LDA gives Pd3Te2 (R32) a volume of 20 Å3/atom.

PBEsol gives La4PAsSb2 (P2/m) (-1% [001] uniaxial strain) a volume of 30 Å3/atom.

PBEsol gives Ce3CrN (Pm-3m) (remark: doubtful) a volume of 22 Å3/atom.

BEEF-vdW predicts that PdNi2AgSn2 (Cmmm) (+2.4% biaxial strain in the (100) plane) has a volume of 19 Å3/atom.

SCAN+rVV10 predicts that CsClF6 (R-3m) (-2% [11-20] uniaxial strain) has a volume of 17 Å3/atom.

HSE06 predicts that NaGeSb (P63mc) (under biaxial strain of +1% in the (0001) plane) has a volume of 28 Å3/atom.

r2SCAN predicts that ThCr2Si2-type SrCo2Si2 has a volume of 17 Å3/atom.

MACE-MPA-0 (machine-learned potential) predicts that TiAu2 (I4/mmm) (+0.8% uniaxial strain along [100]) has a volume of 17 Å3/atom. Experiment gives unstrained TiAu2 (I4/mmm) a volume of 16.74 Å³/atom (diffraction).

r2SCAN predicts that ZnYPd2 (P4/mmm) has a volume of 18 Å3/atom.

PBEsol gives Sc3Ir2Ag (P4/mmm) a volume of 17 Å3/atom.

r2SCAN gives MgCd3Se3S (R3m) a volume of 27 Å3/atom.

r2SCAN predicts that AgAl3P2Se2 (P-4m2) has a volume of 23 Å3/atom.

mBEEF gives ScB3N4 (P-4m2) a volume of 8 Å3/atom.

r2SCAN gives W3Pt6CoCu2 (Cmmm) a volume of 14 Å3/atom.

CHGNet 0.3.0+D3(BJ) (machine-learned potential) predicts that Nb2O5 (diniobium pentoxide) (P21/m) has a volume of 12 Å3/atom. In the lab, Nb2O5 (C2/c) shows a volume of 11.91 Å³/atom (diffraction).

PBEsol gives ordered MgSe0.5Te0.5 (I-42d) (under biaxial strain of -1.2% in the (001) plane) a volume of 29 Å3/atom.

MS-PBEl predicts that BaPBiO6 (P312) has a volume of 15 Å3/atom.

PBEsol predicts that Ba2In (I4/mcm) has a volume of 46 Å3/atom.

rigid-ion Morse (force field) gives BaZnO2 (barium zinc oxide) (Cmcm) (15 GPa) a volume of 14 Å3/atom. In experiments on BaZnO2 (P3121) at ambient pressure, the volume is 17.00 Å³/atom (diffraction).

r2SCAN predicts that YCoSi (P4/nmm) has a volume of 17 Å3/atom.

PBEsol predicts that Ge4S2SeTe (C2/m) has a volume of 21 Å3/atom.

HSE06 predicts that SrAgCuGe2 (I-4m2) has a volume of 20 Å3/atom.

LDA gives 3R-MoS2 (R3m) (+1.5% uniaxial strain along [11-20]) a volume of 17 Å3/atom. Experiment gives unstrained MoS2 (R3m) a volume of 17.61 Å³/atom (diffraction).

HSE12s predicts that Sn3C (P-3m1) has a volume of 24 Å3/atom.